Compound & Space group & System & Theory & Remark & Result & measured \\
\hline
chalcopyrite LiGaTe2(110) surface & - & film thickness 6.8 Å & PBE & - & surface energy γ 0.29 J/m^2 & - \\
tolbachite (CuCl2) & C2/m & 2D sheet, 1 ML & PBE+D3(BJ) & - & CBM depth below vacuum 6.37 eV & - \\
B1 PbSe & - & - & PBE & - & Voigt–Reuss–Hill shear modulus 27.22 GPa; polycrystalline Young's modulus (Hill) 68.38 GPa; C11 115.4 GPa; C12 12.34 GPa; C44 17.23 GPa; ν (Hill average) 0.256 & shear modulus = 25.3 GPa (300 K, from measured sound speeds, ultrasonic pulse-echo), Young's modulus = 65.2 GPa (300 K, ultrasonic pulse-echo), C11 = 123.7 GPa (rock salt, 298 K), C12 = 19.3 GPa (rock salt, 298 K), C44 = 15.91 GPa (298 K), Poisson's ratio = 0.291 (isotropic average of measured elastic constants) \\
monoclinic Se3S5 & Cm & - & r2SCAN+D3(BJ) & doubtful: it includes the strain energy of another functional's geometry & mixing energy relative to Se and S in the Pbam structure 20.70 meV atom⁻¹ & - \\
triclinic HfZr5N6 & P-1 & scandium on the zirconium site (site 2 of 3), 1/10 substitution & PBE & - & near-Fermi-level density of states (DOS, window half-width ≈ 0.4 eV) 0.296 states/eV per atom & - \\
GaAlAs2 & Pmn21 & (100) surface, 6.1 Å film & r2SCAN & - & CBM depth below vacuum 4.84 eV & - \\
tetragonal W3Ge2Si4 & I4/mmm & - & WC & - & near-Fermi-level density of states (DOS, window half-width ≈ 0.4 eV) 0.197 states/eV per atom & - \\
orthorhombic CoAgSiGe & Pmc21 & - & PBE & doubtful: it includes the strain energy of another functional's geometry & ΔE_mix vs. Pmc21 CoAgSi2 and Pmc21 CoAgGe2 -10.56 meV atom⁻¹ & - \\
orthorhombic MoPt2Si3 & Pmc21 & arsenic on the silicon site (next to 1 Mo, 5 Pt and 2 Si), 1/12 substitution & PET-OMat-S (machine-learned potential) & - & substitution energy 1.00 eV & - \\
tetragonal CaMoS2Cl(100) surface & I-4m2 & film thickness 7.6 Å & PBE & - & CBM depth below vacuum 4.87 eV & - \\
Pd(111) surface & - & film thickness 13.4 Å & PBE & - & electron work function 5.21 eV & work function = 5.55 eV ((111) face) \\
WMo3S4Te4 & P3m1 & neutral Te vacancy (site 3 of 4), 36-atom cell, from the pure elements & PET-OMAD-S (machine-learned potential) & doubtful: it includes the strain energy of another functional's geometry & formation enthalpy 2.44 eV & - \\
trigonal Ti3CN2 & P-3m1 & sulfur on the nitrogen site, 1/8 substitution & PBE & - & substitution energy 2.47 eV & - \\
LiBSTe & Pmm2 & - & PBE & - & near-Fermi-level density of states (DOS, window half-width ≈ 0.4 eV) 0.185 states/eV per atom & - \\
MoTeSe & - & 2D sheet & PBEsol & - & electron work function 4.70 eV & - \\
α-CdSO4 & - & nitrogen on the oxygen site (site 3 of 3), 1/16 substitution & PBEsol & - & total magnetic moment per cell 1 μ_B; maximum spin magnetic moment on a single atom 0.452 μ_B & - \\
full-Heusler Ru2TiSn(110) surface & - & film thickness 4.4 Å & LDA & doubtful: it includes the strain energy of another functional's geometry & surface energy γ 2.28 J/m^2 & - \\
hexagonal AlCu & P-6m2 & cobalt on the copper site, 1/18 substitution & PBEsol & - & substitution energy -0.80 eV & - \\
B3BiAsSb & P3m1 & (11-20) surface, 7.3 Å film & LAK & - & CBM depth below vacuum 4.24 eV & - \\
Mg3CdZn2O6 & P3m1 & - & LDA & doubtful & average high-frequency dielectric constant 4.082; orientationally averaged refractive index in the long-wavelength limit 2.020 & - \\
hexagonal Al5BN6 & P-62m & - & HSE06@PBE & - & computed band gap 3.33 eV & - \\
Nb2AsP & Imm2 & (010) surface, 6.9 Å film & PBE+rVV10L & - & electron work function 4.68 eV & - \\
rhombohedral MgZnO2 & R-3m & fluorine on the oxygen site, 1/14 substitution & PBE & - & substitution energy 0.87 eV & - \\
β-Sn3N4 & - & - & MACE-MPA-0 (machine-learned potential) & without LO-TO splitting & highest Γ-point phonon frequency 704 cm⁻¹ & - \\
orthorhombic CaMgF4(010) surface & Cmmm & film thickness 14.3 Å & PBE & - & CBM depth below vacuum 2.46 eV & - \\
cubic V3MoCo4Si4 & P-43m & - & RPBE & doubtful & near-Fermi-level density of states (DOS, window half-width ≈ 0.4 eV) 0.430 states/eV per atom & - \\
rhombohedral VCoNiSi3 & R3m & neutral vanadium vacancy defect, 24-atom supercell, referenced to the pure elements & PBEsol & - & formation enthalpy 2.50 eV & - \\
InGaS2 & R3m & sheet, 2 layers & PBEsol & doubtful & ionization potential (IP) 6.35 eV & - \\
trigonal SnSi2Ge3 & P3m1 & - & B3LYP & - & computed largest spacing between adjacent energy levels near the Fermi level 0.339 eV; computed highest occupied to lowest unoccupied eigenvalue gap 0.339 eV & - \\
tetragonal In2SbBi & P4mm & - & PBE+D3(BJ) & - & near-Fermi-level density of states (DOS, window half-width ≈ 0.2 eV) 0.264 states/eV per atom; avg. Fermi velocity vF 6.534 10⁵ m/s & - \\
InGaSeTe & P3m1 & - & PBE+D3(BJ) & - & K0 27 GPa & - \\
trigonal HfSTe & P3m1 & - & PET-OMat-S (machine-learned potential) & doubtful: it includes the strain energy of another functional's geometry & formation energy from the elements -1.18 eV per atom & - \\